{"formula": "CuPt-type In0.5Ga0.5P", "xc": "PBE+D3", "computed E_g (direct) [eV]": 0.767, "experimental value": "band gap = 1.8 eV (CuPt-ordered, 298 K, approximate, spontaneously ordered sample)"}
{"formula": "K2Te", "sg": "Fm-3m", "xc": "HSE06@PBE", "computed E_g (direct) [eV]": 2.896}
{"formula": "orthorhombic KLaHf2O6", "sg": "Imm2, no. 44", "case": "(100) surface plane, slab thickness = 11.7 Å", "xc": "PBE", "computed E_g (direct) [eV]": 3.769}
{"formula": "rhombohedral indium monoselenide", "sg": "R3m, no. 160", "case": "ultrathin sheet, 2L", "xc": "LDA", "computed E_g (direct) [eV]": 0.988, "experimental value": "bulk InSe (rhombohedral, R3m): smallest direct gap = 1.35 eV"}
{"formula": "α-Sn", "sg": "Fd-3m", "case": "(110) surface, 4.7 Å film, hydrogen-capped", "xc": "r2SCAN", "computed E_g (direct) [eV]": 1.689, "experimental value": "bulk Sn (Fd-3m): band gap = 0 eV (at an unstated temperature)"}
{"formula": "Sb2Se2Te", "sg": "R3m", "xc": "PBE0@PBE", "remark": "doubtful: the step to a band edge, which was taken from another method's bands, may not hold here", "computed E_g (direct) [eV]": 0.614}
{"formula": "rhombohedral boron nitride", "case": "ultrathin sheet, 2L", "xc": "HSE06", "computed E_g (direct) [eV]": 5.920, "experimental value": "BN (hexagonal (h-BN), P63/mmc): smallest direct gap = 6.4 eV (film, 300 K, photocurrent spectroscopy)"}
{"formula": "Mg2Ge3O8", "case": "(100) film, about 10 Å thick (on the ordered crystal's own axes), with Zn for the outermost Mg", "xc": "PBE+D3(BJ)", "computed E_g (direct) [eV]": 3.135}
{"formula": "zincblende Si0.5Ge0.5", "case": "(110) surface plane, 7.9 Å slab, dangling bonds saturated with H", "xc": "PBE0@PBE", "computed E_g (direct) [eV]": 2.494}
{"formula": "ferroelectric LiTaO3", "sg": "R3c", "case": "(11-20) surface, 7.7 Å film", "xc": "PBE", "computed E_g (direct) [eV]": 3.057, "experimental value": "bulk LiTaO3 (R3c): smallest direct gap = 4.9 eV (298 K)"}
{"formula": "GaInO3", "sg": "R-3", "xc": "HSE06@PBE", "computed E_g (direct) [eV]": 3.506, "experimental value": "GaInO3 (β-Ga2O3 type, C2/m): band gap = 3.3 eV (approximate)"}
{"formula": "Ta2O5", "sg": "Pmmn", "xc": "r2SCAN", "computed E_g (direct) [eV]": 3.404, "experimental value": "Ta2O5 (Amm2): band gap = 4.0 eV (powder, diffuse reflectance)"}
{"formula": "3R-molybdenum diselenide", "sg": "R3m, no. 160", "xc": "LDA", "computed E_g (direct) [eV]": 1.367, "experimental value": "MoSe2 (2H, P63/mmc): smallest direct gap = 1.69 eV (single crystal, 77 K, A exciton series limit, E perpendicular to c, exciton absorption series)"}
{"formula": "monoclinic Pb3SnO4", "sg": "Pm, no. 6", "case": "ultrathin sheet, 2L", "xc": "HSE06@PBE", "computed E_g (direct) [eV]": 2.583}
{"formula": "rhombohedral ordered ZnS0.5Te0.5", "sg": "R3m, no. 160", "case": "(11-20) surface plane, slab thickness = 6.1 Å", "xc": "HSE06@PBE", "computed E_g (direct) [eV]": 2.749}
{"formula": "rhombohedral ordered InP0.5Sb0.5", "sg": "R3m, no. 160", "case": "(11-20) surface plane, slab thickness = 4.4 Å", "xc": "r2SCAN", "computed E_g (direct) [eV]": 1.919}
{"formula": "M'-YTaO4", "sg": "P2/c", "case": "(010) surface, 5.4 Å film", "xc": "PBE", "computed E_g (direct) [eV]": 4.681, "experimental value": "bulk YTaO4 (C2/c): optical gap = 5.0 eV (single crystal, absorption edge from Tauc plots of polarized transmittance)"}
{"formula": "orthorhombic In2GaP2As", "sg": "Imm2, no. 44", "case": "(010) surface plane, slab thickness = 18.4 Å", "xc": "LDA", "remark": "doubtful: the result may owe much to the strain of another method's geometry", "computed E_g (direct) [eV]": 0.609}
{"formula": "monoclinic MgZn2S3", "sg": "Cm, no. 8", "case": "(010) surface plane, slab thickness = 17.2 Å", "xc": "PBE", "computed E_g (direct) [eV]": 2.712}
{"formula": "orthorhombic ordered Mg0.5Zn0.5O", "sg": "Pmn21, no. 31", "case": "(100) surface plane, slab thickness = 6.5 Å", "xc": "HSE06@PBE", "computed E_g (direct) [eV]": 4.013, "experimental value": "Mg0.5Zn0.5O (alloy, P63mc): band gap = 4.5 eV (film)"}
{"formula": "orthorhombic ordered Ge0.5Si0.5O2", "sg": "Pmn21, no. 31", "case": "(100) surface plane, slab thickness = 7.0 Å", "xc": "HSE06@PBE", "computed E_g (direct) [eV]": 2.840}
{"formula": "monoclinic TaReS4", "sg": "Pm, no. 6", "case": "ultrathin sheet, 3L", "xc": "HSEsol", "computed E_g (direct) [eV]": 1.900}
{"formula": "monoclinic ordered Zr0.5Ti0.5O2", "sg": "C2, no. 5", "case": "(100) surface plane, slab thickness = 7.3 Å", "xc": "PBE", "computed E_g (direct) [eV]": 3.082, "experimental value": "bulk Zr0.5Ti0.5O2 (alloy, Pbcn): band gap = 3.65 eV (diffuse reflectance at room temperature)"}
{"formula": "3R-tungsten disulphide", "sg": "R3m, no. 160", "case": "ultrathin sheet, 2L", "xc": "rVV10", "computed E_g (direct) [eV]": 1.858, "experimental value": "bulk WS2 (3R, R3m): smallest direct gap = 2.06 eV (77 K, A exciton transition energy, exciton binding not added)"}
{"formula": "zincblende cadmium selenide", "sg": "F-43m, no. 216", "case": "(110) surface plane, slab thickness = 10.7 Å", "xc": "HSE06", "computed E_g (direct) [eV]": 2.189, "experimental value": "bulk CdSe (sphalerite, F-43m): band gap = 1.7 eV (300 K, direct)"}
{"formula": "trigonal InGaAlAs3", "sg": "P3m1, no. 156", "case": "(11-20) surface plane, slab thickness = 10.4 Å", "xc": "PBE", "computed E_g (direct) [eV]": 0.973}
{"formula": "diamond cubic Si", "sg": "Fd-3m", "case": "(001) surface, 5.4 Å film, hydrogen-capped", "xc": "HSE06", "computed E_g (direct) [eV]": 2.771, "experimental value": "bulk Si (Fd-3m): smallest direct gap = 3.38 eV (298 K, approximate, transition at zone centre, electromodulation reflectance)"}
{"formula": "rhombohedral GeBi2Te4", "sg": "R3m, no. 160", "case": "ultrathin sheet, 2L", "xc": "r2SCAN+rVV10", "remark": "doubtful: the gap is so narrow that the bands may be crossed or inverted", "computed E_g (direct) [eV]": 0.049, "experimental value": "bulk GeBi2Te4 (R-3m): band gap = 0.2 eV (0 K)"}
{"formula": "sinoite (disilicon dinitride oxide)", "case": "(010) surface plane, slab thickness = 8.3 Å", "xc": "PBE", "computed E_g (direct) [eV]": 3.452}
{"formula": "ilmenite-type LiNbO3", "sg": "R-3", "case": "(0001) surface, 9.2 Å film", "xc": "LDA", "computed E_g (direct) [eV]": 4.037, "experimental value": "bulk LiNbO3 (R3c): smallest direct gap = 3.9 eV (single crystal, 298 K, direct transition)"}
{"formula": "trigonal Ga5AlN6", "sg": "P31m, no. 157", "case": "(10-10) surface plane, slab thickness = 14.3 Å", "xc": "PBEsol", "computed E_g (direct) [eV]": 2.095}
{"formula": "LiMgN", "case": "(101) film, about 12 Å thick, with Cu for the outermost Li", "xc": "PBE", "computed E_g (direct) [eV]": 1.254}